DFT results

| Crystal | Symmetry | System | experimental value | Method | Remark | Ionisation energy [eV] |
|---|---|---|---|---|---|---|
| rock-salt BaO | Fm-3m | (110) surface, 5.9 Å film | BaO (Fm-3m): ionisation energy 5 eV (photoemission threshold) | PBE | - | 2.52 |
| LiOH | - | neutral H vacancy in a sheet, 24-atom cell | - | SCAN | doubtful | 5.71 |
| yttrium oxytelluride | I4/mmm, No. 139 | (100)-oriented surface, 3.9 Å slab | - | HSE06 | - | 4.97 |
| AlBN2 | Cm, No. 8 | (010)-oriented surface, 8.2 Å slab | - | HSE06@PBE | - | 5.61 |
| diantimony triselenide | Pnma, No. 62 | two-dimensional (2D) nanosheet, 1-layer slab | Sb2Se3 (orthorhombic, Pbnm setting, Pnma): ionisation energy 5.13 eV ((100) face, XPS valence band edge and secondary electron cut-off) | LDA | - | 5.41 |
| zinc blende carborundum | - | (110)-oriented surface, H-terminated 6.2 Å slab | - | PBEsol | - | 5.15 |
| aluminum orthotantalate | C2/m, No. 12 | (001)-oriented surface, 12.4 Å slab | - | PBE | - | 6.83 |
| rutile (titanium(IV) oxide) | - | (100)-oriented surface, 13.8 Å slab | TiO2 (P42/mnm): ionisation energy 8.2 eV ((110) face) | PBEsol | - | 7.60 |